Task: estimate the r2SCAN+rVV10, against HSE06's band edges result for interstitial Ag in Sb8Se3S9 (space group P-1).
Answer: donor CTL below the CB minimum 0.43 eV, energy of the defect's acceptor level (E_VBM = 0) 1.25 eV and trap depth of the deepest defect level, relative to the nearest band edge 0.43 eV

Task: estimate the r2SCAN+rVV10 result for La₄SiTe₃ (space group I4/mmm).
Answer: density ρ 6.08 g cm⁻³, signed distance to the hull of all other phases (positive above) 27 meV per atom, cohesive energy per atom 5.28 eV/atom and D(E_F) 0.44 per eV per atom

Q: What does r2SCAN give for Ce4Pd3Sb8 (space group P-4m2)?
A: The formation enthalpy is -0.94 eV/atom.

Task: estimate the r2SCAN result for the (0 0 1) SrNbO₃ surface (space group Pnma).
Answer: specific surface energy 1.44 J m-2

Task: estimate the r2SCAN result for the (0 0 1) Pd₂AgAl surface (space group P4/mmm).
Answer: specific surface energy 1.23 J m-2

Q: What does r2SCAN+rVV10 give for neutral V(Te) in Tl₄PbTe₃ (space group I4/mcm)?
A: The vacancy-induced change in total magnetic moment is 0.00 μB.

Q: What does HSE06 give for CaBiTaO₅ (space group P1)?
A: The calculated direct band gap is 4.44 eV, the calculated band gap including spin-orbit coupling is 3.88 eV, the density ρ is 7.65 g cm⁻³ and the signed distance to the hull of all other phases (positive above) is 26 meV per atom.

Task: estimate the r2SCAN result for Pd₅B₂ (space group C2/c) (face: (1 0 0)).
Answer: average surface energy γ_avg of the Wulff particle 1.63 J m-2, area fraction of the dominant facet family in the Wulff shape 16 %, flatness of the equilibrium crystal shape 1.01, Wulff shape elongation 1.13, degree of sphericity of the equilibrium crystal habit 0.97 and formation energy ΔE_f for a 5 nm crystallite -0.106 eV/atom

Task: estimate the r2SCAN+rVV10 result for Gd₅Bi₃ (space group P6₃/mcm).
Answer: formation enthalpy -0.91 eV/atom

Q: What does r2SCAN+rVV10 give for Ta₅Re (space group P4/mmm)?
A: The net magnetic moment μ is 0.00 Bohr magnetons per atom.

Q: What does r2SCAN+DMFT at 600 K with a fixed double counting give for Mn₅B₃ (space group I4/mcm) (double counting: fixed, kelvin: 600)?
A: The magnetic-ion contribution to the states at the poorer edge of the DMFT gap (0 if there is no gap or a wide band sets it) is 0.00 %.

Q: What does r2SCAN give for CdInAsS (space group Pmn2₁)?
A: The net magnetic moment μ is 0.00 Bohr magnetons per atom.

Task: estimate the HSE06 with spin-orbit coupling result for YSbS₃ (space group P2₁/c).
Answer: HSE06 direct–fundamental gap difference including SOC 0.63 eV and spin–orbit lowering of the HSE06 gap E_g 0.02 eV

Task: estimate the HSE06 result for AgCuIn₂Te₂S₂ (space group C2).
Answer: calculated bandgap 0.92 eV

Q: What does HISS give for Ca₃Ga₂O₆ (space group I4/mmm)?
A: The calculated HISS band gap is 4.23 eV and the calculated HISS minimum direct gap minus fundamental gap is 0.86 eV.

Task: estimate the HSE06 (on a learned potential's structures, which DFT didn't relax again where its forces were small, with any size correction from that potential's own relaxations, and in HSE06's lattice) result for BiNb₃O₉ (space group P2₁/m).
Answer: HSE06 migration barrier of interstitial Cu along the lowest-energy path 0.922 eV

Q: What does r2SCAN give for NbRh (space group Pmma)?
A: The formation enthalpy is -0.45 eV/atom.

Task: estimate the r2SCAN result for Sr₂Sn₃O₈ (space group C2/m).
Answer: formation enthalpy -2.32 eV/atom

Task: estimate the r2SCAN+rVV10 result for barium orthovanadate (Ba₃V₂O₈) (space group R3̄m).
Answer: volume per atom 15.6 A^3/atom
As measured, Ba3V2O8 (R-3m) has a volume of 15.70 Å³/atom (diffraction).

Q: What does r2SCAN give for the (3 3 1) C15 ZrW₂ surface?
A: The specific surface energy is 3.27 J m-2.

Q: What does r2SCAN give for the (1 1 1) facet of thorium digermanide (ThGe₂) (space group Cmmm)?
A: The specific surface energy is 1.05 J m-2.

Q: What does r2SCAN give for the (1 0 5) CePtSi surface (space group I4₁md)?
A: The specific surface energy is 1.33 J m-2.

Q: What does the study of adsorption in HSE06+D4 (starting from r2SCAN's structures) give for the (121) surface of Y3Pt4Si4 (space group Immm)?
A: The CO adsorption energy (HSE06+D4) is -1.286 eV.

Q: What does the study of doping limits (r2SCAN, against HSE06's band edges) give for BeSiP₂ (space group I4̄2d)?
A: The upper limit of the Fermi level under n-type doping, measured down from the CBM is -0.36 eV and the p-type Fermi-level pinning energy above the valence-band maximum is 0.00 eV.